Simulation summary

compound  space group  system  functional  remark  result  lab value
VGe2Sb  R3m, rhombohedral  (0001) biaxial strain, ε = +2.4%  PBEsol  -  (0001) out-of-plane strain -1.631 %  -
Nb3TiN4  P-6m2, hexagonal  -  PET-OMat-S (machine-learned potential)  -  lowest Γ-point phonon frequency excluding acoustic modes (imaginary reported as negative) 125.9 1/cm  -
antimony(III) oxide  Fd-3m, cubic  -  r2SCAN+D3(BJ)  -  hole eff. mass (directional harmonic avg.) 2.146 m₀  -
YInN2  C2/m  -  PBE  -  ρ 6.885 g/cc; average nearest-neighbor distance 2.372 Å; a-axis lattice constant 17.65 Å; length of lattice vector b 3.416 Å; lattice constant c 5.871 Å; interaxial angle β in the conventional cell 108.7 °  -
ScNb2  P63/mmc  -  PBEsol  -  ΔE_f 0.28 eV/atom  -
ZrVCSi  R3m, rhombohedral  -  PBEsol  -  near-Fermi-level density of states (DOS, window half-width ≈ 0.2 eV) 0.693 states/eV per atom; mean carrier speed at the Fermi energy 2.916 10⁵ m/s; spin polarization near the Fermi level 0.11 %; maximum site-projected spin moment 0.228 Bohr magnetons  -
germanium monosulfide  -  2D slab  WC  -  calculated minimum direct band gap 1.424 eV  -
W2SSe3  P-6m2, hexagonal  P-6m2 ordering, 20% unlike pairs  GFN1-xTB (tight binding)  -  relative energy vs. P3m1 ordering 2.333 meV per atom  -
HfMoN2  P-6m2  +1.6% uniaxial strain along [1-100]  PBEsol  -  a-axis lattice constant 3.638 Å; lattice constant c 4.380 Å; ρ 10.15 g/cc; average nearest-neighbor distance 2.083 Å; shortest Hf–X distance (X in the first shell) 2.084 Å; largest Hf–ligand distance in the first coordination shell 2.190 Å  -
hafnia  P42/nmc, tetragonal  -  GW (G₀W₀@LDA)  -  calculated minimum direct band gap 6.545 eV  HfO2 (monoclinic, P21/c): smallest direct gap 5.61 eV (powder, 300 K, diffuse reflectance)
GeBiSbTe4  -  2D slab, +2% in-plane biaxial strain  PBE  doubtful  IP 4.76 eV  -
HfTiNb2N4  P2/m, monoclinic  -  rev-vdW-DF2  -  ΔE_f -1.66 eV/atom  -
VNCl  Cmmm, orthorhombic  -  LDA  -  net magnetization 0.15 μB/atom  -
CoF2  P42/mnm  -  PBEsol  -  maximum site-projected spin moment 2.470 Bohr magnetons  ordered moment 2.57 μB (rutile, powder, for Co, neutron diffraction)
MoMnO4  Cmmm, orthorhombic  -  SevenNet-0 (machine-learned potential)  doubtful: it relaxed to a cell whose proportions differ from the given one's by over 8%  compression modulus 115 GPa  -
CuGaAl  F-43m, cubic  -  PBEsol  -  compression modulus 101 GPa  -
LiAgTaNbO6  R3, rhombohedral  uniaxial [1-100] strain of +2%  PET-MAD-S 1.6 (machine-learned potential)  -  elastic strain energy 2.083 meV per atom; uniaxial stress (+ tensile, − compressive) 2.810 GPa  -
L12 lanthanum tristannide  Pm-3m, cubic  -  PBEsol  -  polycrystalline longitudinal sound velocity 3.733 km s⁻¹; isotropic aggregate V_S 2.064 km s⁻¹; θ_D from elastic constants 229.9 K  Debye temperature 205 K (calorimetric, experimental value quoted from Bucher et al.)
Hf2ZrNbO8  Pmm2, orthorhombic  (001) biaxial strain, ε = -1%  PET-OMAD-S (machine-learned potential)  -  volume 10.6 Å3/atom  -
NaGaSe2  -  2D slab  PBEsol  -  near-Fermi-level density of states (DOS, window half-width ≈ 0.2 eV) 1.315 states/eV per atom  -
zirconium orthosilicate  P21/c, monoclinic  -  PBEsol  -  volume 10.0 Å3/atom  ZrSiO4 (I41/amd): volume 10.94 Å³/atom (diffraction)
LuYTa2O8  C2, monoclinic  -  PBE  doubtful  length of lattice vector b 11.02 Å; average Lu-site bond length (8 nearest neighbors) 2.351 Å  -
Sn3Si5  P-43m, cubic  -  PBE  without LO-TO splitting  highest phonon wavenumber at q = 0 (without LO–TO splitting) 411 1/cm  -
HfTiN  Pmn21, orthorhombic  uniaxial strain ∥ [010]: +3.6%, transverse dimensions constant  MACE-MPA-0 (machine-learned potential)  -  elastic strain energy 17.03 meV per atom; uniaxial stress (+ tensile, − compressive) 10.46 GPa  -